First-principles data

1. monoclinic CaC2-II: r2SCAN magnetic moment 0.0 Bohr magnetons per atom
2. cobalt scandium fluoride (CoScF6) (C2): r²SCAN+U formation energy per atom -3.2 eV per atom
3. ScNiSi (Pnma): r2SCAN formation energy per atom -0.9 eV per atom
4. Mn3TeO6 (R-3): r²SCAN+U cell volume per atom 12 Å3/atom; vs experiment: volume = 12.11 Å³/atom (293 K, diffraction)
5. AlBO3 (Pbca): HSE06 calculated smallest direct gap 8.45 eV
6. Rb-Na-Cd-Bi compound RbNaCd2Bi2 (Amm2): r2SCAN cell volume per atom 34 Å3/atom
7. lithium iron oxide (LiFe3O5) (P2_1): r²SCAN+U maximum atomic magnetic moment μ_max 3.69 μ_B, saturation magnetisation μ_0M_s 0.00 T, FM stabilisation energy against the most favourable competing order -293 meV per magnetic atom
8. magnesium nickel boride (Mg2Ni6B) (Fm-3m): r2SCAN magnetic moment 0.1 Bohr magnetons per atom
9. NpOF2 (P6_3mc): r²SCAN+rVV10 formation energy per atom -3.9 eV per atom
10. Ca4Mn3PtO12 (P21/c): r²SCAN+U calculated energy band gap 0.0 eV
11. Cs2NaCu3F12 (C2): r2SCAN theoretical density 4.29 g/cm3, cohesive energy of the solid 3.58 eV per atom
12. RbNiGeO4 (P2_1/m): r2SCAN cell volume per atom 14 Å3/atom
13. W3As2O12 (P31m): PBE magnetic moment 0.0 Bohr magnetons per atom
14. cesium zinc iron fluoride (CsZnFeF6) (Imma): r²SCAN+U formation energy per atom -2.8 eV per atom
15. CsTcH8 (P21): r2SCAN net Bader charge of hydrogen -0.23 e
16. calcium magnesium rhodium hydride (CaMgRhH5) (Imm2): r2SCAN magnetic moment 0.0 Bohr magnetons per atom
17. manganese vanadium telluride (MnVTe2) (R-3m): r²SCAN+rVV10 maximum atomic magnetic moment μ_max 4.39 μ_B, saturation magnetisation μ_0M_s 0.00 T, FM stabilisation energy against the most favourable competing order -23 meV per magnetic atom; vs experiment: Mn0.5V0.5Te (alloy, NiAs type, P63/mmc): ordered moment = 4.8 μB (for Mn, saturation moment per Mn ion, neutron diffraction)
18. magnesium nickel oxide (MgNi2O3) (I4/mmm): r2SCAN maximum atomic magnetic moment μ_max 1.58 μ_B, saturation magnetisation μ_0M_s 0.00 T, FM stabilisation energy against the most favourable competing order -149 meV per magnetic atom
19. cesium protactinium oxide (CsPaO3) (Fd-3m): PBEsol, harmonic lowest Γ-point optical phonon frequency (PBEsol, negative if imaginary) 17 1/cm, highest Γ-point phonon frequency without LO-TO splitting (PBEsol) 713 1/cm, PBEsol-calculated frequency of the lowest-lying cell-doubling phonon (negative for an unstable mode) 16 1/cm, PBEsol minimum phonon frequency ω_min (negative if imaginary, otherwise set to 0) 0 1/cm, PBEsol highest phonon frequency ω_max 721 1/cm, average phonon frequency (PBEsol) 241 1/cm
20. thallium scandium zirconium sulfide (TlScZrS6) (C2/m): r²SCAN+rVV10 formation energy per atom -1.3 eV per atom
21. CsFeO2 (Fd-3m), element: Fe: PBEsol+U+V average Hubbard interaction ⟨U⟩ by the linear-response (LR) method 6.83 eV, linear-response inter-site V averaged over the ligands 1.96 eV, d-projected weight at the valence-band maximum (VBM) within PBEsol+U+V 10 %
22. gadolinium nickel rhodium silicide (GdNiRhSi2) (I-4m2): r²SCAN+rVV10 magnetic moment 1.6 Bohr magnetons per atom
23. BaBiO2Cl (Cmmm): r²SCAN+rVV10 formation energy per atom -2.3 eV per atom
24. Y-Zn-Sn compound YZnSn2 (P4/nmm): r2SCAN theoretical density 7.00 g/cm3, E_hull (compound itself excluded from the hull) 32 meV atom⁻¹, cohesive energy of the solid 3.51 eV per atom, D(E_F) 0.39 per eV per atom